According to r2SCAN+D4, trigonal InGaN2 in P3m1, #156 has a calculated smallest direct gap of 0.698 eV. Experiment gives In0.5Ga0.5N (alloy, wurtzite, P63mc) a band gap of 1.75 eV (film, 295 K, optical absorption).
At the PBEsol level, monoclinic Ga2Al2SiO8(001) in C2/m, #12 (d_slab = 22.4 Å) shows an electron affinity of 4.8 eV.
At the PBE level, a (10-10)-oriented film of MnZnTe2 (ca. 11 Å thick, outermost tellurium exchanged for selenium) shows a mean distance to the nearest neighbour of 2.782 Å, a height between the outermost atoms of 9.120 Å and a distance from a replaced site to the nearest atom of the rest of the film of 2.685 Å.
According to PBE, orthorhombic TiSn3O8 in C222, #21 has a mean distance from Ti to its 6 nearest neighbours of 1.992 Å.
At the PBE+D3(BJ) level, trigonal Al2GaB3N3P3(10-10) in P31m, #157 (d_slab = 14.3 Å) shows a calculated smallest direct gap of 1.418 eV.
According to PBE, wurtzite zinc telluride(11-20) in P63mc, #186 (d_slab = 4.3 Å) has a surface energy of 0.2 J/m². In experiments on ZnTe (F-43m), the surface energy is 0.56 J/m² ((110) face, fracture energy, fracture experiments).
At the PBE level, the point defect La_Sr in tausonite (strontium titanate) (25% La-doped) shows a lattice constant a of 3.944 Å, a mean distance from the doped site to its 12 nearest neighbours of 2.754 Å and a change in volume per atom of 0.422 %.
According to PBE, orthorhombic CoAuGe2(100) in Pmn21, #31 (d_slab = 5.5 Å) has a surface energy of 0.9 J/m².
According to PBE+D3(BJ), a 2D sheet of rhombohedral Sb2SeTe2 in R-3m, #166 (1 layer thick) has a calculated band gap of 0.9 eV. Experiment gives bulk Sb2SeTe2 (alloy, R-3m) a band gap of 0.38 eV (4.2 K, infrared transmission).
According to SCAN, the point defect V_Se× (next to 4 Cd) in trigonal CdZnSSe in P3m1, #156 (relative to the pure elements, supercell of 32 atoms) (remark: doubtful: it includes the strain energy of another functional's geometry) has a formation energy of 2.6 eV.
According to PBEsol, trigonal GeSiC(11-20) in P3m1, #156 (d_slab = 5.0 Å) has a surface energy of 1.3 J/m².
According to r2SCAN, orthorhombic NiCuZn2 in Pmmm, #47 has a density of states within about 0.2 eV of the Fermi level of 0.381 states/eV per atom.